DFT results

| Crystal | Space group | Case | expt. | Theory | Remark | Result |
|---|---|---|---|---|---|---|
| RuO$_{2}$ | P4$_{2}$/mnm | (001)-plane biaxial strain: -1.5% | unstrained RuO2 (P42/mnm): resistivity 50 μΩ cm, resistivity 36 μΩ cm (along c, 295 K, AC four-probe) | PBEsol | - | basal-plane resistivity due to electron-phonon scattering at room temperature 32.96 μΩ·cm; ρ$_{ph}$(300 K) along c 36.42 μΩ·cm; electron-phonon coupling parameter 0.682; 300 K electron mean free path 4.722 nm |
| fluorite CdF2 | Fm-3m | +1.6% biaxial strain in the (001) plane | - | r2SCAN | doubtful | hole effective mass (harmonic mean over directions) 2.669 mₑ |
| KZnP | P6$_{3}$/mmc | - | - | PET-OMAD-S (machine-learned potential) | - | enthalpy of formation -0.45 eV/atom |
| InCu2Sb | P-6m2 | - | - | r2SCAN | - | Debye temperature (elastic) 267.7 K |
| ScTaO$_{4}$ | I$\bar{4}$m2 | - | - | PBEsol | doubtful | average electron effective mass 0.48 mₑ |
| Cu$_{3}$TaS$_{4}$ | I$\bar{4}$2m | - | Cu3TaS4 (P-43m): highest zone-centre phonon 413 cm⁻¹ (nanostructure, Raman) | PET-MAD-S 1.6 (machine-learned potential) | without LO-TO splitting | highest phonon wavenumber at q = 0 (without LO–TO splitting) 394 cm-1 |
| TaAu | Pm-3m | - | - | PBEsol | - | mass per unit volume 18.03 g/cm^3; mean nearest-neighbor separation 2.827 Å; average nearest-neighbor distance around Ta (CN = 8) 2.827 Å; average nearest-neighbor distance around Au (CN = 8) 2.827 Å |
| PbTa2O6 | P-31m | - | - | PET-OMAD-S (machine-learned potential) | - | elastic constant C$_{44}$ 36.19 GPa; polycrystalline Poisson's ratio ν (Hill average) 0.313; polycrystalline longitudinal sound velocity 4.245 km s⁻¹; polycrystalline transverse sound velocity 2.216 km s⁻¹; Debye temperature (elastic) 303.5 K |
| zinc-blende BN | - | - | band gap 6.4 eV (zincblende, 300 K, indirect) | r2SCAN | - | calculated band gap E$_{g}$ 5.01 eV |
| rock-salt MgS | - | - | - | r2SCAN | - | calculated band gap E$_{g}$ 3.44 eV |
| ScAl$_{2}$GaN$_{4}$ | R$\bar{3}$m | - | - | LDA | - | cell volume per atom 9.1 Å³ per atom |
| hcp Lu | - | uniaxial [0001] strain of +2% | - | PBEsol | - | ab-plane ρ × λ 13.35 10⁻¹⁶ Ω m²; (ρλ)_c 5.934 10⁻¹⁶ Ω m²; elastic strain energy 3.475 meV/atom; uniaxial stress σ (positive in tension) 1.795 GPa |
| rock-salt CaS | Fm-3m | +0.8% biaxial strain in the (111) plane | - | PET-OMat-S (machine-learned potential) | - | orientation-averaged phonon thermal conductivity at room temperature 20.68 W/(m K); lattice thermal conductivity κ$_{⊥}$ (normal to c) at room temperature 20.71 W/(m K); c-axis κ$_{lat}$ at room temperature 20.62 W/(m K); mean phonon thermal conductivity κ$_{ph}$ at room temperature, excluding phonon-isotope scattering 22.02 W/(m K) |
| TaAl | Pm$\bar{3}$m | - | - | PET-MAD-S 1.6 (machine-learned potential) | - | cell volume per atom 16.3 Å³ per atom |
| ZrNi$_{2}$Si$_{2}$ | I4/mmm | - | - | PBEsol | without LO-TO splitting | highest phonon wavenumber at q = 0 (without LO–TO splitting) 501 cm-1 |
| Ti2NbCN2 | I4mm | on the lattice of Ti2VCN2 | - | PBEsol | - | near-Fermi-level density of states (DOS, window half-width ≈ 0.2 eV) 0.290 states/eV per atom; intraband plasma frequency ω$_{p}$ (isotropic average) 7.368 eV; in-plane Drude plasma frequency 8.357 eV; Drude plasma energy ħω_p along the c axis 4.817 eV; ρ × λ (directional average) 7.426 10⁻¹⁶ Ω m²; ab-plane ρ × λ 5.970 10⁻¹⁶ Ω m² |
| W2CoNi | Pmmm | - | - | SevenNet-0 (machine-learned potential) | - | bulk elastic modulus 254 GPa |
| Na$_{2}$In$_{2}$Se$_{3}$S | Cm | - | NaInS0.5Se1.5 (alloy, R-3m): band gap 2.48 eV (optical reflectance) | HSE06@PBE | - | calculated band gap E$_{g}$ 1.91 eV |
| LiHF$_{2}$ | I4/mcm | - | - | PBEsol | - | lowest ω$_{opt}$(Γ) (< 0 if imaginary) -101.1 cm-1 |
| ZrW2 | Fd-3m | +1% biaxial strain in the (110) plane, other dimensions held | - | PBEsol | - | mean nearest-neighbor separation 2.843 Å; minimum distance from W to its nearest neighbors 2.679 Å; distance from tungsten to the furthest atom in its first coordination sphere 2.706 Å |
| WIrGe$_{2}$ | Fm$\bar{3}$m | - | - | PET-MAD-S 1.6 (machine-learned potential) | - | lowest ω$_{opt}$(Γ) (< 0 if imaginary) 121.7 cm-1 |
| α-Zr | P63/mmc | - | electron–phonon coupling constant 0.41 (hcp, by McMillan's formula, Coulomb pseudopotential taken as 0.13) | r2SCAN | doubtful | electron-phonon coupling parameter 0.530 |
| B2 TiRu | Pm-3m | - | - | PBEsol | - | near-Fermi-level density of states (DOS, window half-width ≈ 0.2 eV) 0.269 states/eV per atom; average v$_{F}$ 6.657 10⁵ m/s; G$_{Hill}$ 117.7 GPa; isotropic Young's modulus in the Voigt–Reuss–Hill (VRH) scheme 302.5 GPa; elastic constant C$_{11}$ 451.3 GPa; elastic constant C$_{12}$ 126.7 GPa |
| zinc-blende GaSb | F-43m | - | - | r²SCAN+D4 | - | cell volume per atom 28.5 Å³ per atom |